Formula; Space group; System; Method; Remark; Result; measured
alpha-O; -; started as C2/c; r2SCAN+D3(BJ); -; theoretical band gap 2.70 eV; -
Ni2Pt2CoMn; P2/m, No. 10; -; LDA; -; theoretical band gap 0.00 eV; -
InPd2Ti; P4/mmm, No. 123; -; v2-sregTM; -; theoretical band gap 0.00 eV; -
Ru3Ti; I4/mmm, No. 139; -; PBEsol; -; volume 13.8 Å³/atom; -
GaAl3Ru4Ti4Nb4; P-43m, No. 215; -; revTPSS; -; "density of states within about 0.4 eV of the Fermi level 0.914 states/eV per atom; spin polarisation near the Fermi level 42.16 %; largest spin moment on one atom 1.030 μB"; -
Rh2NpGe2; I4/mmm, No. 139; +3% uniaxial strain along [001]; PBEsol; -; mean transverse strain -0.845 %; -
Hf3Zr3CoBi2; P-62m; +0.5% biaxial strain in the (0001) plane; r2SCAN; -; theoretical band gap 0.00 eV; -
LaB4C4; P-6m2; +1.2% biaxial strain in the (0001) plane; HSE06; -; theoretical band gap 0.00 eV; -
YLuSi2; Amm2; -; LDA; doubtful: it includes the strain energy of another functional's geometry; energy of formation -0.88 eV/atom; -
ZnCdCs4Si2; C2/m, No. 12; -; PBEsol+D3(BJ); -; theoretical smallest direct gap 0.407 eV; -
cubic Laves phase Co2Zr; -; -; r2SCAN; -; volume 13.3 Å³/atom; volume 13.89 Å³/atom (diffraction)
MnNaKH6; F-43m, No. 216; -; LDA; -; theoretical band gap 1.84 eV; -
CuLu2O4; I4/mmm, No. 139; -; N12; doubtful: it includes the strain energy of another functional's geometry; energy of formation -2.59 eV/atom; -
ZnHg2CdTe4; R3m, No. 160; -; vdW-DF2; without LO-TO splitting; top optical phonon 151 cm-1; -
L12 FeNi3; Pm-3m, No. 221; -; PBEsol+DMFT; -; "largest lasting moment of a d shell in the paramagnet 2.565 μB; largest instantaneous moment of a d shell 2.775 μB"; -
VCr5Sn2; P-4m2; -; PBEsol; -; volume 13.4 Å³/atom; -
Ni2UGe2; I4/mmm, No. 139; -; PBEsol; not the ground state; volume 15.4 Å³/atom; volume 15.96 Å³/atom (diffraction)
C17H15PO4; P1, No. 1; -; r2SCAN+D3(BJ)-ATM; doubtful: the cell isn't fully relaxed; energy of formation -0.27 eV/atom; -
Cr4V3Si; Pmmm, No. 47; -; PBEsol; -; volume 11.8 Å³/atom; -
C10H4F3NO2S; P2_1/c, No. 14; at 4 GPa; LDA; -; mean electron mass 6.22 m_e; -
Pd4Hf3Si4; Immm, No. 71; -; r2SCAN; -; energy of formation -0.86 eV/atom; -
AlBN2; P3m1, No. 156; -; r2SCAN; -; volume 8.2 Å³/atom; -
Ti2ZnMg3Si2O12; P1, No. 1; -; LAK; -; energy of formation -3.01 eV/atom; -
SnSi5; P2/c; -; PET-OMat-S (machine-learned potential); -; "shear modulus (Hill average) 49.12 GPa; Young's modulus (Hill average) 121.0 GPa; Poisson's ratio (Hill average) 0.232; Vickers hardness (empirical estimate) 7.417 GPa; longitudinal speed of sound in a polycrystal 6.654 km/s; transverse speed of sound in a polycrystal 3.930 km/s"; -